First-principles data

| Compound | Symmetry | Case | experiment | Method | Result |
|---|---|---|---|---|---|
| rhombohedral Co3IrGeSi3 | R3 | P = 10 GPa | - | r2SCAN | lowest optical-branch frequency at the BZ center (negative for an imaginary mode) 155.5 cm⁻¹ |
| rhombohedral ordered In0.5Ga0.5Se | R3m | [1-100] axis strained uniaxially by +3% | - | PET-OMAD-S+D3(BJ) (machine-learned potential) | lowest optical-branch frequency at the BZ center (negative for an imaginary mode) 42.59 cm⁻¹ |
| zinc-blende beryllium selenide | F-43m | [110] axis strained uniaxially by -2% | unstrained BeSe (F-43m): electronic permittivity = 6.1 | PBEsol | lowest optical-branch frequency at the BZ center (negative for an imaginary mode) 510.6 cm⁻¹; average ε∞ 6.141; long-wavelength refractive index n∞ averaged over polarisation directions 2.478 |
| quaternary Heusler GaCoFeCr | F-43m | - | - | PET-OMat-S (machine-learned potential) | lowest optical-branch frequency at the BZ center (negative for an imaginary mode) 158.2 cm⁻¹ |
| monoclinic ScAlO3 | C2/m | - | - | MACE-MPA-0 (machine-learned potential) | lowest optical-branch frequency at the BZ center (negative for an imaginary mode) 117.2 cm⁻¹ |
| ScInO3 | R32 | - | - | r2SCAN | lowest optical-branch frequency at the BZ center (negative for an imaginary mode) 161.8 cm⁻¹ |
| ReNbS4 | - | atomically thin sheet, biaxial in-plane strain ε = +2.4% | - | SevenNet-0 (machine-learned potential) | lowest optical-branch frequency at the BZ center (negative for an imaginary mode) 71.44 cm⁻¹ |
| B20 AlPt | - | - | - | PET-OMAD-S (machine-learned potential) | lowest optical-branch frequency at the BZ center (negative for an imaginary mode) 89.63 cm⁻¹ |